formula & space group & theory & remark & result & observed \\
\hline
interface of InSb with InSb0.5625As0.4375 (substrate: InSb0.5625As0.4375(110)) & - & HSE06 + SOC & a layer has next to no gap & conduction-band offset (InSb0.5625As0.4375 minus InSb) -0.527 eV; calculated energy gap of InSb0.5625As0.4375 0.00662 eV & - \\
BaZrN2 & P4/nmm & an optimally tuned hybrid with spin-orbit coupling & - & calculated energy band gap 1.96 eV & band gap = 1.97 eV (polycrystal, optical absorption edge) \\
film of orthorhombic V$_3$B$_4$ (001) on fluorite CaF$_2$ (110) & - & r²SCAN+rVV10 with HSE06 band edges & this method failed a lab check: a barrier's change between two metals on one substrate & Schottky barrier to the conduction band 1.93 eV; Schottky barrier to the valence band 7.56 eV & - \\
Im-3m Nb(110) on P21/c ZrO2(110), fit 2 & - & r²SCAN+rVV10 with HSE06 band edges & this method failed a lab check: a barrier's change between two metals on one substrate & Schottky barrier to the conduction band 1.05 eV; Schottky barrier to the valence band 4.15 eV & - \\
orthorhombic MoO$_3$ (100)/rhombohedral Sb$_2$Te$_3$ (0001) interface & - & r²SCAN+rVV10 & - & work of separation per unit area 0.358 J/m2; minimum interfacial distance 3.11 Å; interfacial dipole energy 2.19 eV & - \\
interface of Cd$_{0.625}$Zn$_{0.375}$Se with CdSe (substrate: CdSe(001)) & - & HSE06 + SOC & - & conduction-band offset (CdSe minus Cd0.625Zn0.375Se) -0.186 eV; valence-band offset (Cd0.625Zn0.375Se minus CdSe) 0.0930 eV; calculated energy gap of Cd0.625Zn0.375Se 1.48 eV; calculated energy gap of CdSe 1.39 eV & - \\
hexagonal Hf (0001)/hexagonal Ti$_2$GaC (0001) interface & - & r²SCAN+rVV10 & - & work of separation per unit area 4.54 J/m2; minimum interfacial distance 3.12 Å; contact potential difference Φ(Hf) − Φ(Ti$_2$GaC) -0.0883 eV & - \\
perovskite YCrO$_3$ (100)/cubic ZnS (110) interface & - & r²SCAN+rVV10 & - & work of separation per unit area 1.26 J/m2; minimum interfacial distance 2.01 Å; interfacial dipole energy -0.907 eV & - \\
Mg1 N2 Ta1 & P6$_3$/mmc, hexagonal & DFT-r2SCAN & the magnetic order is undecided & max. atomic moment 0.25 μ_B; net magnetization 0.20 T; magnitude of the spin polarization at the Fermi level 61 %; energy of the lowest non-ferromagnetic order relative to the ferromagnetic state 0.0 meV per magnetic atom & - \\
bilayer with WS$_2$ on top of GaSe & - & HSE06 with r²SCAN's spin-orbit shift & - & calculated energy gap of GaSe 2.98 eV; calculated energy gap of WS$_2$ 2.04 eV & - \\
bilayer with MgPSe$_3$ on top of ZrNI & - & r²SCAN+rVV10 & - & interlayer binding energy per unit area 13.2 meV/Å²; interface spacing 3.67 Å; interface dipole potential step 0.0231 eV & - \\
tetragonal Pb$_2$ZrTiO$_6$ (100) [perovskite (110)]/rhombohedral NaTmS$_2$ (10$\bar{1}$4) interface, fit 2 & - & r²SCAN+rVV10 & - & work of separation per unit area 1.05 J/m2; minimum interfacial distance 2.10 Å; interfacial dipole energy -0.443 eV & - \\